Formula & Symmetry & System & Theory & Remark & Result & experimental value \\
\hline
Pb2BiTaO6 & Pmm2 & - & GGA-PBE & - & calculated min. direct gap 1.641 eV & - \\
Ti3Zn & Pm-3m & at the lattice parameters of Ti3Ag & GGA-PBEsol & - & density of states at the Fermi level 1.069 states/eV per atom; average vF 1.808 10⁵ m/s & - \\
AlBNAs & P-6m2 & - & PBE+D3(BJ) & without LO-TO splitting & top zone-centre optical mode 947 cm-1 & - \\
ordered Hf0.8Ti0.2B & Immm & at the lattice parameters of Hf4TiC5 & DFT-LDA & - & DOS within ~0.2 eV of EF 0.498 states/eV per atom & - \\
Cs2HgS & Fm-3m & - & GW (G0W0@LDA) & - & calculated Eg 2.85 eV & - \\
PtNi3 & Pm-3m & at the lattice parameters of MnNi3 & GGA-PBEsol & - & magnetic moment 0.49 Bohr magnetons per atom & unstrained PtNi3 (Cu3Au type, Pm-3m): saturation moment per atom 0.415 μB (0 K, ordered state) \\
Ti2TaC2N & I4mm & - & WC & - & calculated Eg 0.00 eV & - \\
ordered Ga0.5Al1.5O3 & R-3 & R-3 ordered phase, 50% dissimilar pairs & r2SCAN meta-GGA & doubtful: it includes the strain energy of another functional's geometry & heat of formation -3.05 eV per atom & - \\
MoPt & P-6m2 & -2% biaxial strain in the (0001) plane & PET-OMat-S (machine-learned potential) & - & elastic strain energy 15.30 meV per atom; average in-plane normal stress (+ tensile, − compressive) -8.150 GPa & - \\
Bi2Os2O7 & Fd-3m & - & r2SCAN meta-GGA & - & unit-cell parameter a 10.38 angstrom; mass density 10.83 g/cc; ⟨dNN⟩ 2.071 angstrom & - \\
Fe2PdNi & P3m1 & - & GGA-PBEsol & - & unit-cell parameter a 2.583 angstrom; cell length c 8.388 angstrom; mass density 9.483 g/cc; ⟨dNN⟩ 2.511 angstrom; shortest center-to-vertex distance in the Pd coordination polyhedron 2.583 angstrom; longest center-to-vertex distance in the Pd coordination polyhedron 2.645 angstrom & - \\
ordered ZnS0.25Se0.75 & Cm & - & PET-MAD-S 1.6 (machine-learned potential) & - & heat of formation -0.90 eV per atom & - \\
rock-salt sodium fluoride & - & - & GGA-PBE & without LO-TO splitting & top zone-centre optical mode 229 cm-1 & highest zone-centre phonon 250.5 cm⁻¹ \\
MnPbS2 & C2/m & - & GGA-PBEsol & - & largest atomic spin magnetic moment 4.135 μ_B & - \\
CuGaI4 & P2/m & 3 GPa & PBE+D3(BJ) & - & V/N 27.6 A^3/atom & CuGaI4 (I-4) at ambient pressure: volume 35.91 Å³/atom (diffraction) \\
ordered Hf0.5Zr0.25Ti0.25Si & Pm & ε_biax = +0.8% in the (010) plane & r2SCAN meta-GGA & - & longest center-to-vertex distance in the Si coordination polyhedron 2.932 angstrom; out-of-plane strain ε⊥ for the (010) orientation -0.595 % & - \\
ordered MgS0.2Te0.8 & I4/mmm & - & PET-MAD-S 1.6 (machine-learned potential) & - & elastic constant C44 32.70 GPa; isotropic Poisson ratio (VRH) 0.224; isotropic aggregate VP 4.383 km/s; polycrystalline transverse sound velocity 2.615 km/s; θD^el 295.4 K & - \\
distrontium iridium tetroxide (Sr2IrO4) & I4/mmm & 3 GPa & GGA-PBE & - & V/N 14.0 A^3/atom & Sr2IrO4 (I41/acd) at ambient pressure: volume 13.89 Å³/atom (diffraction) \\
CuFePt2F12 & P-1 & -1.5% uniaxial strain parallel to [100] & AM05 & - & magnetic moment 0.31 Bohr magnetons per atom & - \\
ZrSi2O6 & C222 & - & r2SCAN meta-GGA & - & unit-cell parameter a 5.162 angstrom; length of lattice vector b 9.909 angstrom; cell length c 5.995 angstrom; mass density 2.636 g/cc; ⟨dNN⟩ 1.652 angstrom; shortest center-to-vertex distance in the O coordination polyhedron 1.612 angstrom & - \\
ordered Ti0.5Hf0.5O2 & F-43m & - & DFT-LDA & - & calculated min. direct gap 4.071 eV & - \\
rubidium bromide (RbBr) & Pm-3m & ε_biax = +2% in the (001) plane & PET-OMat-S+D3(BJ) (machine-learned potential) & - & V/N 35.9 A^3/atom & unstrained RbBr (Fm-3m): volume 40.65 Å³/atom (diffraction) \\
ZnO & F-43m & +1.5% biaxial strain in the (111) plane & rigid-ion Morse (force field) & - & frequency of the lowest Γ-point optical mode (negative values denote imaginary frequencies) 450.7 cm-1 & - \\
PbVBO4 & Cmce & - & PBE+U & - & magnetic moment 0.29 Bohr magnetons per atom & - \\